Computed values

Calculations on Mg3MnN4 (Pmn21) with r2SCAN yield an RMS atomic displacement (Mg, a axis, 298 K) of 0.079 Å, an RMS atomic displacement (Mg, b axis, 298 K) of 0.078 Å, a u_rms of Mg along c at 298 K of 0.091 Å, an RMS atomic displacement (Mn, a axis, 298 K) of 0.060 Å, an RMS atomic displacement (Mn, b axis, 298 K) of 0.059 Å and a u_rms of Mn along c at 298 K of 0.062 Å.
With r2SCAN, we obtain for LaBiAl2O6 (Imm2) (at 300 kelvin) a cutoff frequency for 50% of the phonon heat transport in 100 nm grains of 174 cm⁻¹ and a cutoff frequency for 90% of the phonon heat transport in 100 nm grains of 465 cm⁻¹.
With r2SCAN with spin–orbit coupling, we obtain for electron transport in DyCuW2O8 (P-1) (remark: The undoped crystal's own electrons and holes change the coefficient by 10 μV/K or more up to 10¹⁸ per cm³ at 900 K, and the second set's often at heavier doping and lower temperature too. Those values hang on the gap, and on giving electrons and holes the same relaxation time. r2SCAN usually makes a gap too narrow. In the DFT code and without spin-orbit coupling, HSE06 gives these bands a gap of 2.37 eV) a maximum PF/τ at 300 K of 9.7 ×10¹⁰ W/(m K² s), a maximum PF/τ at 600 K of 20 ×10¹⁰ W/(m K² s) and a maximum PF/τ at 900 K of 23 ×10¹⁰ W/(m K² s).
Calculations on p-type transport in Na2BaSi2O6 (P21) with HSE06 with spin–orbit coupling yield a Seebeck coefficient at 300 K and a carrier concentration of 1e+18 cm⁻³ of 686 μV K⁻¹, a Seebeck coefficient at 300 K and a carrier concentration of 1e+19 cm⁻³ of 488 μV K⁻¹, a Seebeck coefficient at 300 K and a carrier concentration of 1e+20 cm⁻³ of 290 μV K⁻¹ and a Seebeck coefficient at 300 K and a carrier concentration of 1e+21 cm⁻³ of 101 μV K⁻¹.
Calculations on Ag2CdSiSe2S2 (C2) with r2SCAN yield a largest phonon frequency in the Brillouin zone of 518 cm⁻¹, a frequency of the highest longitudinal optical (LO) mode at the Γ point of 518 cm⁻¹, an average phonon frequency of 176 cm⁻¹, a Debye characteristic temperature from the first moment of the phonon spectrum of 337 K, a largest gap in the phonon spectrum of 94 cm⁻¹ and a ZPE of 32.7 meV/atom.
With r2SCAN, we obtain for Sr2AgCuSe2F2 (P-4m2) a directionally averaged high-frequency permittivity of 5.19.
Calculations on Er2CuB4O10 (P21/c) (at 600 kelvin) with r2SCAN yield a cutoff frequency for 50% of the phonon heat transport in 100 nm grains of 86 cm⁻¹ and a cutoff frequency for 90% of the phonon heat transport in 100 nm grains of 791 cm⁻¹.
Calculations on melilite-type Ba2ZnGe2O7 (at 600 kelvin) with r2SCAN yield a median mean free path (MFP) of heat-conducting phonons of 17 nm, a median speed of heat-carrying phonons of 2.3 km s⁻¹ and a median τ of heat-carrying phonons of 5.8 ps.
Calculations on 4H-SnS2 (P63mc) (at 600 kelvin) with r2SCAN+rVV10 yield a lattice thermal conductivity (kL) of 5.3 W m⁻¹ K⁻¹, an isotopically pure lattice thermal conductivity of 5.3 W m⁻¹ K⁻¹, a lattice thermal conductivity at a crystallite size of 100 nm of 3.8 W m⁻¹ K⁻¹, a lattice thermal diffusivity αL of 3.0 mm²/s, a constant-volume heat capacity of 1.75 MJ/(m³ K) and a heat-capacity-weighted anharmonic linewidth-to-frequency ratio in percent of 4.0.
Calculations on antiperovskite Sm3TlC with r2SCAN with spin–orbit coupling (remark: The undoped crystal's own electrons and holes change the coefficient by 10 μV/K or more up to 10²⁰ per cm³ at 300 K, up to 10²¹ at 600 K and up to 10²¹ at 900 K, and the second set's often at heavier doping and lower temperature too. Those values hang on the overlap, and on giving electrons and holes the same relaxation time. r2SCAN can close a real gap. In the DFT code and without spin-orbit coupling, HSE06 gives these bands no gap) yield an intrinsic S at 300 K of 18 μV K⁻¹, an intrinsic S at 600 K of 14 μV K⁻¹ and an intrinsic S at 900 K of 9 μV K⁻¹.
With r2SCAN+rVV10, we obtain for Cd3AsI2Br (Pm) (at 300 kelvin) a third-order force as a percentage of the second-order force for classical thermal displacements of 26, a 100 × τ_4ph⁻¹/τ_total⁻¹ for heat-carrying modes of 41 and a Wigner coherence term as a percentage of total κL of 19.
With r2SCAN, we obtain for Cs4IrO4 (C2/m) (remark: without LO-TO splitting) a highest optical phonon frequency at Γ of 695 cm⁻¹.
With r2SCAN with spin–orbit coupling, we obtain for electron transport in InPO4 (Pnma) a Seebeck coefficient at 900 K and a carrier concentration of 1e+18 cm⁻³ of -523 μV K⁻¹, a Seebeck coefficient at 900 K and a carrier concentration of 1e+19 cm⁻³ of -327 μV K⁻¹ and a Seebeck coefficient at 900 K and a carrier concentration of 1e+20 cm⁻³ of -147 μV K⁻¹.
Calculations on ScP3O9 (Cc) with r2SCAN yield an average self-force constant of Sc of 271 N/m, an average self-force constant of P of 1043 N/m and an average self-force constant of O of 400 N/m.
With r2SCAN, we obtain for cotunnite-type CaF2 an a-axis CTE at 300 K of 28.0 10⁻⁶/K, a linear thermal expansion coefficient αb at 300 K of 23.0 10⁻⁶/K and an αc(300 K) of 8.1 10⁻⁶/K. In experiments on CaF2 (Fm-3m), the linear thermal expansion coefficient is 18.9 10⁻⁶/K (300 K) and the linear thermal expansion coefficient is 19.6 10⁻⁶/K (295 K).
Calculations on olivine Mn2GeS4 with r2SCAN and HSE06 yield an optical permittivity ε_opt of 5.98, an ionic contribution to the dielectric constant of 6.32, a RI of 2.45, a refractive index anisotropy (Δn) of 0.158, an optical reflectivity at photon energies below Eg of 0.176 and an electronic part of the polarisability (αel) of 21.1 Å³ per formula unit.